DFT results

We ran r2SCAN on BaB2S4 (P2_1/c) and found that its average volume per atom is 20.3 A^3/atom. Measurements on BaB2S4 (Cc) find a volume of 20.99 Å³/atom (diffraction).

When NaLa2PaSe6 (R3) is calculated with r2SCAN+rVV10, the average volume per atom is 30.8 A^3/atom.